r2SCAN run on SnGe4SSe4 (R3m) (remark: doubtful: it relaxed to a cell whose proportions differ from the given one's by over 8%) finished: computed electronic band gap = 0.38 eV
HSE06 run on LuTiNO2 (I212121) finished: computed electronic band gap = 2.48 eV
r2SCAN+rVV10 run on TiTe2 (Fd-3m) finished: computed electronic band gap = 0.00 eV; vs experiment: TiTe2 (P-3m1): band gap = 0 eV (metallic, no gap)
r2SCAN run on CsCl2 (I4/mmm) finished: computed electronic band gap = 2.68 eV
SCAN+rVV10 run on Hg2SnGeP4 (I-4) (remark: doubtful: the gap is so narrow that the bands may be crossed or inverted) finished: computed electronic band gap = 0.04 eV
GW (G₀W₀@HSE06) run on BaAl2SiSe6 (P1), +2.4% biaxial strain in the (010) plane finished: computed electronic band gap = 4.17 eV
DD-RSH-CAM run on calcium hafnate (R-3c) finished: computed electronic band gap = 7.16 eV
HSE06 run on La2OTe2 (Ibam) finished: computed electronic band gap = 0.82 eV
PBEsol run on CaMgAu2Si (I-4m2) finished: computed electronic band gap = 0.00 eV
HSE06 run on CaYIr4 (F-43m), +2% (001) biaxial strain finished: computed electronic band gap = 0.00 eV
LDA run on In2Ga4Sb5P (Cm) finished: computed electronic band gap = 0.00 eV
r2SCAN run on La2Sn2Te (R-3m) finished: computed electronic band gap = 0.00 eV
PBE0 run on BaLa2TiO6 (R3) finished: computed electronic band gap = 5.79 eV
r2SCAN run on In2Al3PAs4 (I-4m2) finished: computed electronic band gap = 1.47 eV
HSE06 run on Fe2Rh (Fd-3m) finished: computed electronic band gap = 0.00 eV
GW (G₀W₀@r2SCAN) run on KAgO2 (C2/c) finished: computed electronic band gap = 3.50 eV
SCAN+rVV10 run on CdZn2SeTe2 (P2), uniaxial strain ∥ [010]: +2.4%, transverse dimensions constant finished: computed electronic band gap = 0.41 eV
HSE06 run on CsInBr2 (R-3m), +2.25% biaxial strain in the (0001) plane finished: computed electronic band gap = 3.39 eV
M06-SX run on barium aluminum niobate (Fm-3m), under uniaxial strain of +3% in the [111] direction finished: computed electronic band gap = 4.93 eV
HISS run on Hg2Zn3S2Te3 (Imm2) finished: computed electronic band gap = 1.06 eV
AM05+U+SOC run on NiC2N2Se2 (C2/m) finished: computed electronic band gap = 1.32 eV
vdW-DF2 run on BaAgZn2Ga (Imm2), under 2 GPa finished: computed electronic band gap = 0.00 eV
r2SCAN run on Mg3Ga2O6 (R3m) finished: computed electronic band gap = 3.25 eV
rVV10 run on C2BiO3 (C2/m), -1.6% (100) biaxial strain finished: computed electronic band gap = 2.03 eV